Simulation summary

crystal & symmetry & case & functional & remark & result & lab value \\
\hline
CdZn3S3Se & Pmm2 & neutral Zn vacancy (site 3 of 3), 32-atom cell & DFT-PBEsol & doubtful: the moment doesn't fit the electron count, so bands are partly filled on this k-mesh & total magnetic moment per cell 0.786 Bohr magnetons; largest single-site spin moment (m$_{max}$) 0.097 Bohr magnetons & - \\
Cd1 Hg3 S1 Se1 Te2 & Pm & - & AM05 & doubtful: it includes the strain energy of another functional's geometry & formation energy -0.24 eV atom⁻¹ & - \\
Ca1 Ga5 Pt1 & P4/mmm & Cd at the Ga position (Cd$_{Ga}$) (12-fold site), 1 in 20 & DFT-HSE06 & - & D(E) averaged from about 0.4 eV below to about 0.4 eV above E$_F$ 0.257 states/eV per atom & - \\
Zr2Ni2GaSb & I-42d & - & DFT-r2SCAN & - & length of lattice vector a 6.004 Å; lattice constant c 11.99 Å; ρ 7.553 g/cm3; mean nearest-neighbor separation 2.564 Å; minimum nearest-neighbour distance 2.547 Å & - \\
lanthanum antimonide & P4/mmm & - & DFT-r2SCAN & - & length of lattice vector a 4.206 Å; lattice constant c 3.447 Å; ρ 7.098 g/cm3; mean nearest-neighbor separation 3.437 Å; minimum nearest-neighbour distance 3.437 Å & - \\
Au1 Bi1 In1 & C2/m & - & DFT-r2SCAN & - & D(E) averaged from about 0.4 eV below to about 0.4 eV above E$_F$ 0.359 states/eV per atom & - \\
potassium permanganate & Pnma & - & DFT-HSE06 & - & computed minimum vertical band gap 3.573 eV & - \\
Ti3WSi8 & C222 & neutral Ti vacancy (site 1 of 2), 24-atom cell & DFT-PBEsol & - & D(E) averaged from about 0.4 eV below to about 0.4 eV above E$_F$ 0.326 states/eV per atom & - \\
Co1 Fe1 Si1 & Pnma & (010) surface, 3.7 Å film & vdW-DF2 & - & net magnetization 1.05 Bohr magnetons per atom & - \\
La1 P1 Se1 & Pnma & - & DFT-PBEsol & - & average volume per atom 23.2 A^3/atom & - \\
P2 Ru3 & P$\bar{3}$m1 & neutral P vacancy defect (Vac$_{P}$), 30-atom cell & DFT-r2SCAN & - & average outward relaxation of the first-neighbor shell around the defect -0.132 Å; largest host-atom relaxation distance 0.568 Å & - \\
Ru2Cl5I & Amm2 & Pt substituting for Ru, 1 in 8 & rVV10 & - & substitution energy 0.81 eV & - \\
Ba2SrCa & P4mm & (110) surface, 6.8 Å film & DFT-PBEsol & doubtful & D(E) averaged from about 0.2 eV below to about 0.2 eV above E$_F$ 1.487 states/eV per atom & - \\
Au1 La1 Zn2 & Cmcm & (001) surface, 10.1 Å film & r2SCAN+D3(BJ)-ATM & - & D(E) averaged from about 0.2 eV below to about 0.2 eV above E$_F$ 0.711 states/eV per atom & - \\
Cd1 F6 Hf1 & - & slab model of the (001) surface, about 8 Å thick, with Br for the outermost F & DFT (LDA) & - & VBM depth below vacuum 7.87 eV & - \\
MgCu2SnSe4 & I-4 & Ga substituting for Sn, 1 in 4 & DFT-HSE06 & - & computed width of the largest electronic gap close to E$_F$ 1.139 eV; computed HOMO-LUMO energy gap ΔE$_{HL}$ 0.000 eV & - \\
Fe1 Mn2 Ni1 & I$\bar{4}$m2 & (100) surface, 7.0 Å film & DFT-PBEsol & doubtful & computed VBM–CBM gap 0.00 eV & - \\
CoCuIn2 & P6/mmm & neutral Cu-on-In antisite (next to 6 Co), 36-atom cell, from the pure elements & DFT-r2SCAN & - & defect formation enthalpy ΔH$_f$ 1.45 eV & - \\
mitrofanovite Pt3Te4 & R-3m & Ga substituting for Pt (next to 3 Pt and 3 Te), 1 in 12 & DFT-r2SCAN & - & length of lattice vector a 4.020 Å; lattice constant c 36.98 Å; avg. dopant–NN distance (6 neighbors) 2.709 Å; volume change per atom 0.666 % & - \\
Cu2 Mg1 & P6$_3$/mmc & (10$\bar{1}$0) surface, 4.3 Å film & DFT-r2SCAN & - & computed VBM–CBM gap 0.00 eV & bulk Cu2 Mg1 (Fd-3m): band gap = 0 eV (a metal, no gap) \\
Al1 In1 Sb2 & R3m & Zn at the Al position (Zn$_{Al}$) (site 2 of 2), 1 in 8 & DFT-HSE06 & - & substitution energy 0.71 eV & - \\
cubic cesium potassium antimonide & - & As at the Sb position (As$_{Sb}$), 1 in 8 & DFT-r2SCAN & - & computed width of the largest electronic gap close to E$_F$ 1.538 eV; computed HOMO-LUMO energy gap ΔE$_{HL}$ 1.538 eV & CsK2Sb (cubic, AlCu2Mn type, Fm-3m): band gap = 1.0 eV (p-type) \\
Al4 Pt1 Rh3 & Pmmm & - & AM05 & - & D(E) averaged from about 0.4 eV below to about 0.4 eV above E$_F$ 0.315 states/eV per atom & - \\
Al2 Cu2 S1 Te3 & C2 & Br at the Te position (Br$_{Te}$) (site 1 of 2), 1 in 12 & r2SCAN+rVV10+SOC & - & computed width of the largest electronic gap close to E$_F$ 1.151 eV; computed HOMO-LUMO energy gap ΔE$_{HL}$ 0.000 eV & - \\
CrHfCN & P4/mmm & Pb substituting for Hf, 1 in 8 & DFT-r2SCAN & - & substitution energy 8.32 eV & - \\
F6 Ra1 Sn1 & R$\bar{3}$ & (11$\bar{2}$0) surface, 3.8 Å film & DFT-PBEsol & - & γ$_{surf}$ 0.24 J/m^2 & - \\
Ag6 In1 Sb1 & P$\bar{6}$m2 & Cd at the Ag position (Cd$_{Ag}$) (site 1 of 2), 1 in 18 & DFT-PBEsol & doubtful & substitution energy 0.08 eV & - \\
Al1 Co1 Ti1 & I4mm & (100) surface, 5.6 Å film & PBEsol+SOC & - & D(E) averaged from about 0.2 eV below to about 0.2 eV above E$_F$ 1.176 states/eV per atom; largest single-site spin moment (m$_{max}$) 0.901 Bohr magnetons; magnitude of the largest atomic orbital magnetic moment 0.070 Bohr magnetons & - \\
Cu2 Si1 Te3 & Cm & - & PET-MAD-S 1.6 (machine-learned potential) & - & average volume per atom 26.1 A^3/atom & - \\
AuGaSe2 & P42/m & P substituting for Se, 1 in 16 & DFT-PBEsol & doubtful: it relaxed to a cell whose proportions differ from the given one's by over 8% & substitution energy 1.69 eV & - \\
C2 N4 Si1 & Pn$\bar{3}$m & Ag at the Si position (Ag$_{Si}$), 1 in 4 & DFT-HSE06 & - & substitution energy 8.72 eV & - \\
W2ReS3Se3 & Cm & sheet, 1 layer & r2SCAN+D3(BJ) & - & D(E) averaged from about 0.2 eV below to about 0.2 eV above E$_F$ 0.459 states/eV per atom & - \\